Na3In(PO4)2 (P21/c): calculated and measured properties

Volume
- calculated, r2SCAN meta-GGA: 11.84 Å³/atom
- measured: 11.91 Å³/atom (293 K, diffraction)